Computed values

Compound; Space group; Theory; Result; observed
monoclinic K3Cr2NpS6; C2/m; r²SCAN; "minimum chromium–sulfur bond distance d_min 2.51 angstrom; minimum neptunium–sulfur bond distance d_min 2.75 angstrom; minimum potassium–sulfur bond distance d_min 3.03 angstrom"; -
tetragonal BaNiRhSb2; I-4m2; r²SCAN; "electron occupation of the 5p subshell per barium atom 6.0; DOS-weighted average of E − E_F over occupied Ba 5p states -13.77 eV; electron occupation of the 3d subshell per nickel atom 9.0; DOS-weighted average of E − E_F over occupied Ni 3d states -1.68 eV; electron occupation of the 4d subshell per rhodium atom 8.6; DOS-weighted average of E − E_F over occupied Rh 4d states -2.50 eV"; -
orthorhombic Ba2B2O5; Immm; r²SCAN; "formation energy relative to the convex hull 87 meV/atom; energy of cohesion 6.30 eV/atom; D_calc 3.87 g/cm3"; -
rhombohedral Rb3NaIrO6; R-3c; r²SCAN; net magnetic moment μ 0.0 μB/atom; -
rhombohedral CuNiF6; R-3; r2SCAN+U; conduction-band effective mass 22.00 mₑ; -
cubic Cs2KMgF6; Fm-3m; r²SCAN; "formation energy relative to the convex hull 50 meV/atom; energy of cohesion 3.84 eV/atom; D_calc 3.94 g/cm3"; -
C9H6S2; P-1; r2SCAN+rVV10; volume per atom 11 Å³ per atom; volume 11.48 Å³/atom (90 K, diffraction)
monoclinic BaTaF7; P21/m; HSE; "computed direct gap E_g^dir 8.04 eV; computed electronic band gap E_g with SOC included 7.94 eV; computed minimum vertical band gap in the presence of SOC 8.01 eV"; -
orthorhombic TlZnPdF6; Imma; r²SCAN; "formation energy relative to the convex hull 52 meV/atom; energy of cohesion 3.40 eV/atom; D_calc 5.65 g/cm3; spin-orbit-corrected formation energy per atom -1.940 eV/atom"; -
monoclinic Ba2MgPt2In3; Cm; r²SCAN; "mean net atomic charge of Ba from Bader analysis 1.21 e; mean net atomic charge of Mg from Bader analysis 1.34 e; mean net atomic charge of Pt from Bader analysis -1.77 e; mean net atomic charge of In from Bader analysis -0.07 e"; -
trigonal MgAu2ZnGa; P3m1; r²SCAN; "volume-specific absorption cross-section σ_abs/V of a small sphere in H₂O (400–700 nm) 11 μm²/μm³; volume-specific absorption cross-section σ_abs/V of a small sphere in H₂O (700–1350 nm) 6.8 μm²/μm³"; -
orthorhombic NbNiP; Pnma; r²SCAN; "shear modulus μ 105 GPa; elastic modulus (E) 274 GPa; transverse contraction ratio 0.30; D_calc 7.86 g/cm3; inverse volume compressibility 234 GPa; universal elastic anisotropy index 0.15"; -